HSE06@PBE predicts that Al6N5P (Cm) (-1% biaxial strain in the (001) plane) has a computed smallest direct gap of 1.498 eV.
AM05 gives WRu₂ (No. 227) (remark: doubtful: it includes the strain energy of another functional's geometry) a formation energy of 0.4 eV/atom.
DFT (LDA) gives cubic CsPbF₃ (under uniaxial strain of +1.5% in the [001] direction) a conduction-band effective mass of 0.42 m_e.
GFN1-xTB (tight binding) gives IrNi₃Si₈ (No. 123) a frequency of the lowest Γ-point optical mode (negative values denote imaginary frequencies) of -114.2 cm^-1.
DFT-PBEsol predicts that CoNi₃ (No. 166) ((0001)-plane biaxial strain: +1.5%) has a cell length a of 2.482 Å, a c of 23.87 Å, a ρ_calc of 9.197 g cm⁻³, an average distance from each atom to its closest neighbor of 2.446 Å, a distance from nickel to the closest atom in its first coordination shell of 2.440 Å and a longest center-to-vertex distance in the Ni coordination polyhedron of 2.482 Å.
DFT-PBE predicts that La₂Co₃ (No. 64) (under uniaxial strain of +2% in the [100] direction) has an average DOS within approximately ±0.2 eV of the Fermi level of 0.973 states/eV per atom, a spin polarization around the Fermi energy of -27.65 %, a largest local magnetic moment (spin contribution) of 0.840 μB, a strain energy of 1.034 meV/atom and a stress along the uniaxial loading direction (positive for tension) of 0.868 GPa. In the lab, unstrained La2Co3 (Cmce) shows an ordered moment of 0.35 μB (powder, for Co, neutron diffraction).
DFT-PBEsol predicts that Ta₂W₂MoN₅ (No. 156) ((0001) plane strained biaxially by +2.4%, remaining dimensions unchanged) has an average distance from each atom to its closest neighbor of 2.208 Å, a distance from tungsten to the closest atom in its first coordination shell of 2.177 Å and a longest center-to-vertex distance in the W coordination polyhedron of 2.234 Å.
DFT-PBE gives Pb₂ScTaO₆ (No. 25) a conduction-band effective mass of 0.32 m_e.
DFT-r2SCAN gives PtPdSi₂ (No. 26) (under uniaxial strain of +2% in the [001] direction) a longest center-to-vertex distance in the Pd coordination polyhedron of 2.924 Å and a mean ε_trans of -0.602 %.
r2SCAN+rVV10 gives Li2SbNbO6 (R-3) a computed smallest direct gap of 3.728 eV.
DFT-PBE gives IrNi₃Si₄ (No. 26) a formation energy of -0.6 eV/atom.
PET-OMAD-S (machine-learned potential) gives Cd4S3Se (P-43m) a volume of 26 Å³/atom.
DFT-PBE predicts that vacancy-ordered double perovskite Rb2PtBr6 (Fm-3m) (remark: doubtful) has an ε_∞ (isotropic average) of 3.722 and a mean long-wavelength refractive index of 1.929.
r2SCAN+rVV10 gives WMoSe4 (P21/m) (+2.4% uniaxial strain along [100]) a computed VBM–CBM gap of 0.0 eV. In the lab, Mo0.5W0.5Se2 (monolayer, P63/mmc) shows an optical gap of 1.65 eV (monolayer, 12 K, photoluminescence).
DFT (LDA) gives tetragonal SrRuO₃ (No. 140) (ε = +2.4% along [110], all other strain components zero) a net spin moment of 0.2 μB per atom. In experiments on unstrained SrRuO3 (Pnma), the saturation moment per atom is 0.32 μB.
DFT-HSE06 gives VSnS₄ (No. 156) ((0001) plane strained biaxially by -2.25%, remaining dimensions unchanged) a largest local magnetic moment (spin contribution) of 1.281 μB.
PBE+U gives Rb₄CoNi₃F₁₂ (No. 166) a volume of 15 Å³/atom.
DFT (LDA) gives fluorite-type NiSi₂ an average DOS within approximately ±0.2 eV of the Fermi level of 0.283 states/eV per atom and a ⟨v_F⟩ of 6.742 10⁵ m/s.
DFT-PBEsol gives ordered Hf₀.₂₅Zr₀.₇₅O₂ (No. 111) ((110) plane strained biaxially by -3%, remaining dimensions unchanged) an ε_s of 31.
MACE-MPA-0 (machine-learned potential) predicts that SnSiO4 (C2221) (+1% biaxial strain in the (001) plane) has a strain energy of 0.409 meV/atom and a mean biaxial stress (tension positive) of 0.367 GPa.
PBE+U predicts that CsTlCrO₃ (No. 63) has a volume of 21 Å³/atom.
DFT-PBEsol predicts that TaW₆Mo (No. 10) has a formation energy of 0.0 eV/atom.
HSE06@PBE gives Ba₂SrSeO₆ (No. 148) (lattice fixed to that of Ba₂SrTeO₆) a computed VBM–CBM gap of 3.9 eV.
PET-OMat-S (machine-learned potential) gives HfNb₇C₂N₆ (No. 25) ((100)-plane biaxial strain: -3.6%) a volume of 11 Å³/atom.
PET-MAD-S 1.6+D3(BJ) (machine-learned potential) gives HgBr2 (P42/nmc) (-3% biaxial strain in the (001) plane, other dimensions held) a strain energy of 7.432 meV/atom and a mean biaxial stress (tension positive) of -1.310 GPa.
DFT-PBEsol predicts that Hf3ZrO8 (Amm2) has a longest center-to-vertex distance in the Zr coordination polyhedron of 2.074 Å.
DFT-PBE gives NbMn₂Al (No. 225) a volume of 13 Å³/atom.
DFT-PBE predicts that NbTaSi4 (Pmma) (remark: doubtful: it includes the strain energy of another functional's geometry) has a formation energy of -0.3 eV/atom.
MACE-MPA-0 (machine-learned potential) predicts that ordered Sn₀.₂₅Ge₀.₅Si₀.₂₅O₂ (No. 143) has a formation energy of -2.0 eV/atom.
AM05 predicts that Ti₂Ni (No. 227) (at 1.5 GPa) (remark: doubtful: the average over energy may be far from the value at the Fermi level itself, and can even change the other way) has an average DOS within approximately ±0.4 eV of the Fermi level of 1.471 states/eV per atom.
DFT-PBE predicts that K2HgTiTe4 (I-42m) (-1.5% biaxial strain in the (001) plane) has a strain energy of 1.877 meV/atom and a mean biaxial stress (tension positive) of -0.548 GPa.
MACE-MPA-0 (machine-learned potential) gives TaWMoRu (No. 216) a volume of 16 Å³/atom.